First-principles data

La3AgGeS7 (space group P63), -1% biaxial strain in the (0001) plane | SevenNet-0+D3(BJ) (machine-learned potential) | V/N 22.2 Å^3/atom
Sr4As2O (space group I4/mmm), -1.5% uniaxial strain along [110] | GGA-PBEsol (remark: without LO-TO splitting) | ω_max(Γ) 368 1/cm
w-InN, +0.5% equibiaxial strain in (11-20) | SevenNet-l3i5+D3(BJ) (machine-learned potential) | lowest ω_opt(Γ) (< 0 if imaginary) 84.27 1/cm
Cd2Si2Sb3I3 (space group Cm) | rev-vdW-DF2 | D_calc 5.784 g cm⁻³ | mean nearest-neighbor separation 2.818 angstrom | unit-cell parameter b 4.050 angstrom | unit cell dimension c 6.912 angstrom | β angle of the conventional unit cell 94.88 ° | mean first-shell distance ⟨R⟩ for the Sb site 2.875 angstrom
Te-I, -0.8% strain applied along the [11-20] axis | PBEsol+D3 | V/N 31.0 Å^3/atom [observed: unstrained Te (P3221): volume = 33.77 Å³/atom (diffraction)]
cubic PbTiO3 (space group Pm-3m), Pm-3m starting model | GGA-PBE | V/N 12.5 Å^3/atom [observed: PbTiO3 (P4mm): volume = 12.67 Å³/atom (158 K, diffraction)]
ZrWGe2 (space group P-6m2) | DFT-LDA | V/N 17.7 Å^3/atom
Al3GaO6 (space group R32) | MACE-MPA-0 (machine-learned potential) | ΔE relative to the R3 configuration 7.849 meV atom⁻¹
BiAlPAs (space group Cc) | GGA-PBEsol | heat of formation -0.09 eV atom⁻¹
La4PdNiO8 (space group C2/m), under 1.5 GPa pressure | r²SCAN+rVV10 (remark: not the ground state) | net spin moment 0.14 μB/atom
WReS2Te2 (space group Pm) | r²SCAN+rVV10 | electronic DOS in a window of about ±0.4 eV centered on the Fermi energy 0.326 states/eV per atom
K2La2Ti3O10 (space group I4/mmm), -0.8% biaxial strain in the (110) plane | GGA-PBE | strain energy per atom 1.344 meV atom⁻¹ | half-trace of the in-plane stress tensor (compression negative) -1.756 GPa
BaSrZr2O6 (space group Fm-3m), under 16 GPa pressure | TPSS | calculated minimum direct energy gap 3.533 eV
AlNbO4 (space group Cmmm) | r²SCAN (remark: without LO-TO splitting) | ω_max(Γ) 838 1/cm
RuWO5 (space group Amm2) | r²SCAN | electronic DOS in a window of about ±0.2 eV centered on the Fermi energy 0.236 states/eV per atom
Al3PAs2 (space group P3m1) | DFT-LDA (remark: doubtful: it includes the strain energy of another functional's geometry) | heat of formation -0.50 eV atom⁻¹
wurtzite GaSb (space group P63mc) | GGA-PBE | lowest ω_opt(Γ) (< 0 if imaginary) 39.72 1/cm
ZrPtSi2 (space group Pmma) | DFT-LDA | calculated Eg 0.00 eV
HfZr2TiO8 (space group C222), +2% biaxial strain in the (001) plane | r²SCAN | strain energy per atom 6.090 meV atom⁻¹ | half-trace of the in-plane stress tensor (compression negative) 3.789 GPa
Ti8Si5Ge3 (space group Pm) | GGA-PBEsol | lattice constant a 8.385 angstrom | unit-cell parameter b 3.607 angstrom | unit cell dimension c 8.696 angstrom | D_calc 5.219 g cm⁻³ | mean nearest-neighbor separation 2.600 angstrom | β angle of the conventional unit cell 116.3 °
In3AlO6 (space group R32), R3-type order, 38% pairs of dissimilar atoms | GGA-PBE (remark: doubtful) | harmonic mean of the directional hole effective masses 4.173 m_e
NbSSe, sheet, +1% biaxial strain in its plane | GGA-PBEsol (remark: doubtful) | electron work function 5.72 eV
Sr2SnTiO6 (space group P4/mmm) | GGA-PBE (remark: doubtful) | effective mass of electrons 0.68 m_e
InGaAl2As3Sb (space group P21), at 4.5 GPa | PW91 | V/N 25.0 Å^3/atom